Computed values

Calculations on Mo4SiO8 in F-43m with r2SCANh (remark: without LO-TO splitting) yield a highest zone-center phonon of 799 cm⁻¹.

Calculations on BaSrMn₂O₆ in Fm3̄m, cubic with r2SCAN+U yield a largest atomic moment of 2.55 μB, a magnetisation of 0.00 T and a lead of parallel spins over the best other order of -54 meV per magnetic atom.

With r²SCAN, we obtain for Sc2H2S in P63/mmc a phonon-limited resistivity at 300 K along the best direction in r2SCAN of 25.66 μΩ cm, a ratio of the highest to the lowest resistivity by direction in r2SCAN of 1.26, a phonon-limited resistivity at 77 K by Ziman's formula in r2SCAN of 2.35 μΩ cm, a rise of the phonon-limited resistivity with temperature at 300 K in r2SCAN of 0.415 % per K, a Drude lifetime of the electrons at 300 K in r2SCAN of 24.7 fs and a plasma energy in r2SCAN of 2.68 eV.

With r2SCAN, for the best-conducting or the mean polarisation, we obtain for CaTi3N4 in P63/mmc a photon energy at which transitions between bands give an ε2 of 1 for the best-conducting or the mean polarisation of 0.42 eV.

With r2SCAN+D4, we obtain for Y₂NF₂ in P3̄m1, trigonal a least plasma energy over polarisations of 1.26 eV, a ratio of the second-greatest to the greatest of the three principal plasma energies of 1 and a share of sunlight that a flat surface absorbs of 50 %.

Calculations on Hf₃Co in Cmcm, orthorhombic with r²SCAN yield a density of 12.87 g/cm³, an energy above competing phases of 49 meV/atom, a cohesive energy of 6.11 eV/atom and a states at Fermi level of 0.97 per eV per atom.

Calculations on La₉Bi₇O₁₆Se₈(100) surface in Amm2, orthorhombic with r²SCAN yield a surface energy of 0.95 J/m².

Calculations on Ra₃Ti₂SnO₉ in P3̄m1, trigonal with G₀W₀@r2SCAN (with r2SCAN's spin-orbit coupling added) yield a calculated least direct gap by G0W0 with spin-orbit coupling of 4.08 eV and a calculated excess of the least direct gap over the band gap by G0W0 with spin-orbit coupling of 0.07 eV.

Calculations on calcite LuBO3 in R-3c with PBE0 yield a volume of 11.4 Å³ per atom. When LuBO3 (R-3c) is measured, the volume is 11.31 Å³/atom (diffraction).

Calculations on ScAl₃O₆(0001) surface in R3, rhombohedral with r²SCAN yield a surface energy of 1.74 J/m².

With LDA, we obtain for Pd₂Be₃B in R3̄m, rhombohedral a density of 7.56 g/cm³, an energy above competing phases of 182 meV/atom and a states at Fermi level of 0.23 per eV per atom.

With r²SCAN, we obtain for GdBiFe₂O₆ in Pmc2₁, orthorhombic (gap: HSE06, wavelength: 589, thickness: 500) a calculated Kane energy of the transition across the least direct gap of 0.08 eV.

With perturbation theory (r2SCAN), we obtain for Sn₂TeSe in P2₁, monoclinic (temperature: 600, bands: hse06, carriers: electrons, doping: 19) an electronic permittivity, as AMSET was given it of 17.9.

With r2SCAN+rVV10, we obtain for TlYSe4 in I4/mcm a shear modulus of 24 GPa and a Young's modulus of 61 GPa.

With r2SCAN+rVV10, we obtain for ZnCN2 in I-42d a volume of 12.8 Å³ per atom. When it is measured, the volume is 13.16 Å³/atom (293 K, diffraction).

With r²SCAN, we obtain for Zr₂Ru₃SiTe in R3m, rhombohedral a density of 8.77 g/cm³ and a cohesive energy of 5.89 eV/atom.

With HSE, we obtain for calcite-type aluminum orthoborate a calculated band gap of 7.95 eV.

With a model fitted to full electron-phonon transport (PBEsol, on bands fitted to HSE06's), we obtain for 3R-molybdenum disulfide (carriers: holes) a best power factor with holes, as a mean over directions, by a model fitted to full matrix elements of 30 μW/(cm K²).

Calculations on Rb₂Ag₅Au₅ in Pmmm, orthorhombic with r²SCAN yield a density of 10.48 g/cm³, an energy above competing phases of 45 meV/atom, a cohesive energy of 2.88 eV/atom and a states at Fermi level of 0.24 per eV per atom.

Calculations on ZnNiPt₂O₆ in Cmmm, orthorhombic with r2SCAN+U yield a shear modulus of 73 GPa and a Young's modulus of 197 GPa.

With r²SCAN, we obtain for TlPaO3 in Pm-3m a shear modulus of 61 GPa and a Young's modulus of 161 GPa.

With r²SCAN, we obtain for Ag₄Pd₄Au₂Po₄Te₇ in C2/m, monoclinic a formation energy of -0.12 eV per atom.

With r²SCAN, we obtain for AlSi₃C₃N in P3m1, trigonal (temperature: 300) a lattice thermal conductivity along c at 300 K by the Boltzmann equation in r2SCAN of 229.45 W/(m K).

Calculations on AgHgCd in I4mm, tetragonal with r2SCAN+rVV10, from the Fermi surface yield a mean plasma frequency of 8.23 eV.